r2SCAN run on CuFeS2 [I-42d] finished: bulk modulus = 83 GPa; vs measured: bulk modulus = 69.9 GPa (chalcopyrite, tetragonal, powder, high-pressure X-ray diffraction)
r2SCAN run on B20 RhGe finished: bulk modulus = 97 GPa
PBEsol run on LaAl2Si2 [P-3m1] finished: bulk modulus = 79 GPa
r2SCAN run on Ca3ErO4 [Pm-3m] finished: bulk modulus = 135 GPa
r2SCAN run on AgSbTe2 [Fd-3m] finished: bulk modulus = 52 GPa; vs measured: AgSbTe2 (rocksalt (B1), disordered Ag/Sb, Fm-3m): bulk modulus = 45 GPa (powder, 300 K, high-pressure X-ray diffraction)
r²SCAN+U run on Ag2BiNi2V2O8(AsO4) [Cc] finished: bulk modulus = 106 GPa
r2SCAN run on Li3Ag5Si4P8 [P2] finished: bulk modulus = 78 GPa
r2SCAN run on Hg3Be4Te7 [C2] finished: bulk modulus = 50 GPa
r2SCAN run on HfAl2Ge [I4/mmm] finished: bulk modulus = 118 GPa
r²SCAN+U run on bixbyite Ti2O3 [Ia-3] finished: bulk modulus = 198 GPa; vs measured: Ti2O3 (R-3c): bulk modulus = 207.6 GPa (adiabatic)
PBEsol run on Sc3NbAs4 [P63/mmc] finished: bulk modulus = 109 GPa
r2SCAN run on MgPd4Au3 [I4/mmm] finished: bulk modulus = 154 GPa
r2SCAN run on PbHfGeO5 [P-1] finished: bulk modulus = 84 GPa
r²SCAN+rVV10 run on Nb2NiTe6 [C2/m] finished: bulk modulus = 42 GPa
r2SCAN run on BaZn3S4 [I-42m] finished: bulk modulus = 54 GPa
r²SCAN+U run on FeGaF6 [R-3] finished: bulk modulus = 34 GPa